Simulation summary

TM run on NiPtBi2O8 (P2/m) finished: density of states within about 0.4 eV of the Fermi level = 0.210 states/eV per atom, spin polarisation near the Fermi level = 2.77 %, largest spin moment on one atom = 1.409 μB
MVS run on TaSnSSe3 (P3m1) finished: density of states within about 0.4 eV of the Fermi level = 0.305 states/eV per atom
PBEsol run on Nb8Mn5Fe3 (Pm-3m, #221) finished: volume = 13.9 Å³/atom
r2SCAN run on Ag8In3 (C2/m) finished: shortest distance between two atoms = 2.935 Å
PBEsol run on Ti6Pt7Al16 (Fm-3m), Si substituting for Al (13-fold site), 1 in 16 finished: substitution energy = 0.96 eV
r²SCAN+rVV10 run on Sc3Ag2Ga4(001) slab (C2/m, #12), 14.5 Å film finished: work function = 4.17 eV
r2SCAN run on Cu3In(100) slab (I4/mmm, #139), 5.7 Å film finished: work function = 4.45 eV
PBEsol run on TaRhCoZn (F-43m, #216), neutral zinc monovacancy, 32-atom cell, from the pure elements finished: formation energy = 1.99 eV
PET-OMat-S (machine-learned potential) run on VRuPtNi (Pmmm, #47), niobium at the vanadium position, 1 in 8 finished: substitution energy = -0.23 eV
HISS+SOC run on SrMgPdAg (R3m), (11-20) surface, 4.6 Å film finished: density of states within about 0.2 eV of the Fermi level = 0.343 states/eV per atom
HSE06 run on MgScIr4Ga2 (P4/mmm, #123), neutral gallium antisite on the magnesium site, 32-atom cell, from the pure elements (remark: doubtful: it includes the strain energy of another functional's geometry) finished: formation energy = -0.43 eV
LDA run on LuScB2O6 (R-3), neutral Lu vacancy, 40-atom cell, from the pure elements (remark: doubtful: it includes the strain energy of another functional's geometry) finished: formation energy = 15.08 eV
HSE06 run on Sc2RuSn(110) slab (P4/mmm, #123), 9.1 Å film (remark: doubtful: it includes the strain energy of another functional's geometry) finished: surface energy = 1.50 J/m2
SG4 run on RuSe2 (C2/m, #12), two-dimensional (2D) nanosheet, 1 layer finished: ionization energy = 4.69 eV
PBEsol run on BaNb2O6 (Pbam, #55) finished: shear modulus (Hill average) = 59.97 GPa, Young's modulus (Hill average) = 155.4 GPa, Poisson's ratio (Hill average) = 0.295, longitudinal speed of sound in a polycrystal = 6.040 km/s, transverse speed of sound in a polycrystal = 3.255 km/s
SevenNet-0 (machine-learned potential) run on SrNiCu2Ga4(10-10) slab (R-3m, #166), 5.9 Å film finished: surface energy = 0.85 J/m2
SevenNet-0 (machine-learned potential) run on TaMo3Ru10Co2 (I4/mmm, #139) finished: bulk modulus = 249 GPa
MS1 run on SrTl, slab cut parallel to the (110) plane, about 8 Å thick, with Mg for the outermost Sr finished: work function = 3.71 eV
r2SCAN run on LaNiCuSi2, (100) film, about 8 Å thick (on the ordered crystal's own axes), with Au for the outermost Cu finished: work function = 3.94 eV
PBEsol run on La4B2O4N (Cm, #8) finished: volume = 14.1 Å³/atom
LDA run on Sc2In2GaN5 (Immm), (010) surface, 9.1 Å film finished: electron affinity = 3.76 eV
LDA run on Sc2BiSbTe6 (Pm, #6), two-dimensional (2D) nanosheet, 2 layers (remark: doubtful) finished: electron affinity = 3.76 eV
PBEsol run on ZnSnSb2 (I-42d, #122) finished: elastic constant C44 = 30.35 GPa, Poisson's ratio (Hill average) = 0.285, longitudinal speed of sound in a polycrystal = 3.714 km/s, transverse speed of sound in a polycrystal = 2.035 km/s, elastic Debye temperature = 214.9 K; vs experiment: longitudinal speed of sound = 4.03 km/s (corrected for porosity, at room temperature, by ultrasonic pulse echo, on a sintered polycrystal of 85% density), transverse speed of sound = 2.3 km/s (corrected for porosity, at room temperature, by ultrasonic pulse echo, on a sintered polycrystal of 85% density), Debye temperature = 243 K (polycrystal, from elastic constants, from pulse-echo speeds of sound extrapolated to zero porosity)
HSE12s run on BaSF (C2/m), (100) surface, 5.9 Å film finished: ionization energy = 4.02 eV
TM run on Sc2TiB6 (P6/mmm, #191) finished: density of states within about 0.2 eV of the Fermi level = 0.270 states/eV per atom
r2SCAN run on YRuSi(100) slab (P4/nmm, #129), 10.4 Å film finished: density of states within about 0.2 eV of the Fermi level = 0.817 states/eV per atom
HSE06 run on Y2Pd4InGe3 (C222, #21), tantalum at the yttrium position, 1 in 6 finished: density of states within about 0.4 eV of the Fermi level = 0.410 states/eV per atom
r2SCAN run on Ti2Sn (P63/mmc, #194), zinc at the tin position, 1 in 12 (remark: doubtful) finished: substitution energy = 0.69 eV
r2SCAN run on V2Au (C2/m, #12) finished: lattice constant a = 9.371 Å, lattice constant b = 3.176 Å, lattice constant c = 6.197 Å, density = 11.29 g/cm³, mean distance to the nearest neighbour = 2.557 Å, β of the conventional cell = 107.7 °
rMS-RPBEl run on BaMg (P4/mmm, #123) finished: density of states within about 0.2 eV of the Fermi level = 0.867 states/eV per atom, mean Fermi velocity = 4.935 10⁵ m/s
r2SCAN run on CoAu3Al6 (P3m1) finished: density of states within about 0.4 eV of the Fermi level = 0.222 states/eV per atom
PBEsol0 run on TiGeO4 (Cm, #8), neutral hydrogen in an interstitial position, 36-atom cell finished: computed widest gap near the Fermi level = 3.838 eV, computed gap between filled and empty levels = 1.081 eV, net spin moment of the cell = 1 μB, largest spin moment on one atom = 0.388 μB